Crystal & Symmetry & System & experiment & Theory & Remark & Result \\
\hline
Ge$_{5}$SSe$_{2}$Te$_{2}$ & #8 & - & - & DFT (LDA) & doubtful: it relaxed to a cell whose proportions differ from the given one's by over 8% & atomic volume 22.7 Å³ per atom \\
BaPtZnGe2 & I-4m2 & - & - & PET-OMAD-S (machine-learned potential) & - & atomic volume 20.8 Å³ per atom \\
TiCu$_{5}$ & #65 & - & - & DFT-PBEsol & - & Debye characteristic temperature from elastic data 359.7 K \\
BaTi$_{2}$P$_{2}$ & #139 & - & - & DFT-r2SCAN & - & bulk resistivity at room temperature 41.5 μΩ·cm \\
Al5P2As2N & R3m & - & - & DFT-r2SCAN & - & conduction-band effective mass 0.20 mₑ \\
IrPdCuAl & F-43m & - & - & DFT-r2SCAN & - & average DOS within approximately ±0.2 eV of the Fermi level 0.356 states/eV per atom; average Fermi velocity 5.744 10⁵ m/s; directionally averaged bare plasma frequency 5.399 eV; mean ρ$_{0}$ × λ over crystal directions 12.48 10⁻¹⁶ Ω m² \\
PtCuAl$_{6}$ & #123 & - & - & DFT (LDA) & - & average DOS within approximately ±0.2 eV of the Fermi level 0.391 states/eV per atom \\
Sn$_{2}$GeSi$_{7}$ & #160 & - & - & PET-OMAD-S (machine-learned potential) & - & atomic volume 22.9 Å³ per atom \\
Ti$_{6}$Rh$_{2}$Mn$_{3}$Co & #107 & - & - & DFT-r2SCAN & - & ΔH$_{f}$ -0.47 eV atom⁻¹ \\
RhPdCuAl & #216 & at 3 GPa & - & PET-MAD-S 1.6 (machine-learned potential) & without LO-TO splitting & highest-frequency Γ mode without LO–TO splitting 291 cm^-1 \\
TlGeI3 & R-3 & on the lattice of TlSnI3 & - & DFT-PBEsol & - & average nearest-neighbour interatomic distance 2.977 Å; mean Ge-site bond distance (CN = 6) 3.074 Å \\
TaPt$_{2}$ & #63 & +3% shear strain between [001] and [100] & - & DFT-PBEsol & - & frequency of the lowest Γ-point optical mode (negative values denote imaginary frequencies) 60.96 cm^-1 \\
K2Ca2BiAs & P4mm & - & - & DFT-PBEsol & - & computed lowest direct bandgap 1.076 eV \\
MgScTiCSn & #47 & +2.25% uniaxial strain along [010], other dimensions held & - & DFT-r2SCAN & - & average DOS within approximately ±0.2 eV of the Fermi level 0.567 states/eV per atom; strain energy 5.022 meV atom⁻¹; applied uniaxial stress (σ > 0 for tension) 4.046 GPa \\
Sc3Ni6Zn2In & Immm & - & - & HISS & - & atomic volume 14.0 Å³ per atom \\
Ag$_{2}$SiTe$_{3}$ & #8 & - & - & DFT-HSE06 & - & atomic volume 30.6 Å³ per atom \\
Hf$_{2}$Ta$_{2}$CN$_{3}$ & #99 & - & - & PET-OMat-S (machine-learned potential) & - & shear modulus (VRH average) 132.2 GPa; aggregate Young's modulus Y (VRH) 341.4 GPa; c$_{11}$ 462.2 GPa; c$_{12}$ 271.3 GPa; c$_{13}$ 120.2 GPa; c$_{33}$ 512.1 GPa \\
AgRh2Si & P4/mmm & - & - & DFT-PBEsol & - & bulk elastic modulus 199 GPa \\
dicobalt silicide (Co$_{2}$Si) & #189 & - & Co2Si (Pnma): volume = 10.89 Å³/atom (diffraction) & AM05 & - & atomic volume 10.8 Å³ per atom \\
InGaAsBi & I212121 & on the lattice of InGaAsSb & - & DFT-PBEsol & - & computed bandgap energy 0.00 eV \\
Na2In2S3Te & C2 & - & - & TASK & - & conduction-band effective mass 0.47 mₑ \\
AlS & P63/mmc & on the lattice of GaS & - & DFT (LDA) & without LO-TO splitting & highest-frequency Γ mode without LO–TO splitting 499 cm^-1 \\
CsRbGeBr$_{4}$ & #107 & -2% biaxial strain in the (110) plane & - & DFT-HSE06 & - & computed bandgap energy 1.62 eV \\
Rh$_{7}$Ga & #225 & +2.4% uniaxial strain along [001], other dimensions held & - & DFT-HSE06 & - & computed bandgap energy 0.00 eV \\